PBEsol predicts that Ti₆CN₅ (C2/m) has a density of electronic states g(E) within roughly 0.4 eV on either side of the Fermi level of 0.388 states/eV per atom.

PBE gives an atomically thin sheet of hafnium oxide (HfO₂) (remark: without LO-TO splitting) a top zone-centre optical mode of 545 cm^-1.

LDA gives CuAu-I Al₀.₅Ga₀.₅As a calculated E_g of 0.91 eV.

r2SCAN predicts that GeBi₂S₂Te₂ (Cm) has a directionally averaged hole effective mass (harmonic mean) of 0.202 m_0.

PBE predicts that Nb₂Se₅ (Cmmm) has a lowest optical phonon frequency at Γ (imaginary shown as negative) of -64.15 cm^-1.

GLLB-SC gives Ti4N4SO (Cm) a calculated E_g of 3.41 eV.

MACE-MPA-0 (machine-learned potential) gives GeSc₂TiO₆ (R3) a stiffness matrix element C44 of 55.51 GPa, a Poisson's ratio ν_H in the Hill approximation of 0.359, an isotropic aggregate V_P of 6.858 km s⁻¹, a polycrystalline transverse sound velocity of 3.216 km s⁻¹ and a θ_D^el of 468.0 K.

r2SCAN predicts that wurtzite cadmium selenide has a stiffness matrix element C33 of 82.25 GPa, a stiffness matrix element C44 of 12.85 GPa, a Poisson's ratio ν_H in the Hill approximation of 0.371, an isotropic aggregate V_P of 3.619 km s⁻¹, a polycrystalline transverse sound velocity of 1.641 km s⁻¹ and a θ_D^el of 179.4 K. Measurements on CdSe (P63mc) find a C33 of 83.6 GPa (hexagonal, single crystal, constant electric field), a C44 of 13 GPa (hexagonal, 298 K, ultrasound), a Poisson's ratio of 0.38 (polycrystal, 295 K, from pulse-echo speeds of sound), a longitudinal speed of sound of 3.68 km/s (polycrystal, 295 K, ultrasonic pulse-echo), a transverse speed of sound of 1.54 km/s (300 K) and a Debye temperature of 181 K.

PET-OMAD-S (machine-learned potential) predicts that Ga₃Al₄P₅As₂ (R3m) has a lowest optical phonon frequency at Γ (imaginary shown as negative) of 41.65 cm^-1.

PBEsol gives SnMg₅O₆ (Cm) a formation enthalpy of -2.33 eV per atom.

PBE0@PBE gives antimony selenoiodide (SbSeI) (Pnma) (uniaxial strain ∥ [100]: +1%) a calculated E_g of 2.59 eV. When unstrained SbSeI (Pnma) is measured, the optical gap is 1.66 eV (single crystal, 300 K, optical transmission).

LDA gives Bi₆TeSe₅ (P3m1) (-1.5% biaxial strain parallel to (0001)) a calculated E_g of 0.00 eV.

PET-MAD-S 1.6 (machine-learned potential) gives MoSi₂C₃ (P3m1) a stiffness matrix element C44 of 101.0 GPa, a Poisson's ratio ν_H in the Hill approximation of 0.248, an isotropic aggregate V_P of 9.007 km s⁻¹, a polycrystalline transverse sound velocity of 5.212 km s⁻¹ and a θ_D^el of 771.6 K.

PBEsol gives Tl₂Sc₃La₃C₂ (P4̄m2) ((001) plane strained biaxially by +3%, remaining dimensions unchanged) an E_strained − E_unstrained of 18.69 meV per atom and a half-trace of the in-plane stress tensor (compression negative) of 4.205 GPa.

PBE gives SnSi₅C₆ (P31m) a lowest optical phonon frequency at Γ (imaginary shown as negative) of 188.0 cm^-1, a direction-averaged optical dielectric constant of 7.632, a polarization-averaged long-wavelength refractive index of 2.763 and a linear birefringence (e-ray index minus o-ray index) of 0.063.

PBEsol gives RuCrTiN₃ (P3m1) (under 6 GPa pressure) a density of electronic states g(E) within roughly 0.2 eV on either side of the Fermi level of 0.245 states/eV per atom, a spin polarization near the Fermi level of 23.23 % and a highest spin magnetic moment among all atomic sites of 2.588 μ_B.

LDA (VWN) gives NbFePb₂O₆ (P4/mmm) (+1.5% biaxial strain parallel to (100)) a density of electronic states g(E) within roughly 0.2 eV on either side of the Fermi level of 0.317 states/eV per atom, a spin polarization near the Fermi level of -47.91 % and a highest spin magnetic moment among all atomic sites of 2.930 μ_B. As measured, unstrained PbFe0.5Nb0.5O3 (alloy, rhombohedral perovskite, R3) has an ordered moment of 2.55 μB (polycrystal, for Fe, 4.2 K, neutron diffraction).

PBE predicts that NiPtPdMn (Pmmm) has a crystallographic density D_x of 12.40 g cm⁻³, an avg. NN distance r_NN of 2.675 Å, a unit-cell parameter a of 3.711 Å, a cell parameter along the b axis of 3.854 Å, a unit-cell edge length c of 3.886 Å and an average Pd-site bond length (12 nearest neighbors) of 2.699 Å.

PBEsol gives VZnLa₂O₆ (P4/mmm) a crystallographic density D_x of 6.963 g cm⁻³, an avg. NN distance r_NN of 2.053 Å, a unit-cell parameter a of 3.844 Å, a unit-cell edge length c of 7.910 Å and an average Zn-site bond length (6 nearest neighbors) of 1.974 Å.

GW (G₀W₀@PBE) gives AlSb (F-43m) a calculated E_g of 1.85 eV. When AlSb (F-43m) is measured, the band gap is 1.6 eV (sphalerite, 298 K).

PBEsol predicts that HfCuF₆ (P1̄) (shear strain of +1.5% between the [100] and [010] directions) has a calculated E_g of 0.00 eV.

LDA gives rutile zinc fluoride (P4₂/mnm) (ε = +3% along [001], all other strain components zero) an E_strained − E_unstrained of 6.516 meV per atom and a σ_uniaxial (tensile > 0) of 6.053 GPa.

r2SCAN predicts that a sheet of WMoTe4 (+2% uniaxial strain along a shortest lattice vector, other dimensions held) has an ionization potential of 4.86 eV.

PET-OMat-S (machine-learned potential) predicts that VMnMg₂O₆ (P4/mmm) (remark: without LO-TO splitting) has a top zone-centre optical mode of 755 cm^-1.

CHGNet 0.3.0 (machine-learned potential) gives SiGe (P-6m2) (+2.4% biaxial strain in the (10-10) plane, other dimensions held) (remark: without LO-TO splitting) a top zone-centre optical mode of 347 cm^-1. As measured, Si0.5Ge0.5 (diamond-type random alloy, Fd-3m) has a highest zone-centre phonon of 490 cm⁻¹ (film, 300 K, Raman scattering).

r2SCAN gives hcp tantalum (P6₃/mmc) a density of electronic states g(E) within roughly 0.2 eV on either side of the Fermi level of 1.252 states/eV per atom.

PET-OMAD-S (machine-learned potential) predicts that ordered Ta₀.₃₇₅Nb₀.₆₂₅N (Imm2) (uniaxial strain ∥ [001]: +2.4%) has an average volume per atom of 10.6 A^3/atom.

r2SCAN predicts that ZrTaCN (P4/mmm) (+1.6% uniaxial strain along [001]) has a unit-cell parameter a of 3.180 Å, a unit-cell edge length c of 4.649 Å, a crystallographic density D_x of 10.53 g cm⁻³, an avg. NN distance r_NN of 2.249 Å, a distance from carbon to the closest atom in its first coordination shell of 2.249 Å and a longest C–neighbour distance in the first coordination sphere of 2.324 Å.

r2SCAN predicts that Pb5C4Ge (P3m1) (at 1 GPa) has an average volume per atom of 20.8 A^3/atom.

PET-OMat-S (machine-learned potential) gives Pd₂PtCoSi₄ (Pm) an average volume per atom of 14.3 A^3/atom.

RPBE gives Mn3Co3Sn2 (P-4m2) (-2.4% biaxial strain in the (001) plane) a total magnetic moment per atom of 1.44 μ_B/atom.

PBE gives Hf₂SrBaO₆ (P4/mmm) (uniaxial strain ∥ [001]: +2%) a m_e* of 0.47 m_0.